First-principles data

Crystal, Space group, Case, Method, Computed bandgap energy [eV], measured
trigonal In₃P₂As, "P3m1, No. 156", -, GW (G0W0 from LDA), 0.69, -
cubic Ca₃AsBi, "Pm3̄m, No. 221", -, HSEsol, 0.36, -
rhombohedral SrZrO₃, "R3m, No. 160", -, GW (G0W0 from PBE), 5.03, -
monoclinic Co₂Ni₂GeSi₃, "Pm, No. 6", -1.5% biaxial strain in the (100) plane, DFT (PBEsol), 0.00, -
cubic Na₃BiSe₃, "P2₁3, No. 198", -, DFT-LDA, 1.72, -
cubic GaN, -, "+2.4% biaxial strain in the (001) plane, other dimensions held", HSE06@PBE, 2.57, "unstrained GaN (zincblende, F-43m): band gap = 3.3 eV (0 K, direct)"
monoclinic TaNb₃As₂P₂, "Cm, No. 8", -, WC, 0.00, -
orthorhombic Li₃AgAuH₅, "Imm2, No. 44", -, DFT-LDA, 0.28, -
rhombohedral Bi2Se3, R-3m, +0.8% biaxial strain in the (0001) plane, PBEsol+D3(BJ), 0.00, "unstrained Bi2Se3 (tetradymite, R-3m): band gap = 0.27 eV (298 K)"
GeSi7C7Sn, P3m1, -, GFN1-xTB (tight binding), 0.00, -
cinnabar HgTe, P3121, -, GLLB-SC, 0.62, "HgTe (F-43m): band gap = 0 eV (a semimetal, at an unstated temperature)"
triclinic Li₂BiAsF₁₂, "P1̄, No. 2", +1% uniaxial strain along [001], vdW-DF, 2.57, -
trigonal AlBN₂, "P3m1, No. 156", -, GW (G0W0 from PBE), 5.40, -
Pt2CuIn, P4/mmm, +2% uniaxial strain along [100], DFT (PBE), 0.00, -
Al3GaN4, P3m1, -, DFT (PBE), 3.46, "Al3GaN4 (alloy, P63mc): band gap = 5.2 eV (film, doped, 295 K, photoluminescence)"
cubic Al₄P₃N, "P4̄3m, No. 215", -, PBE+D3, 0.57, -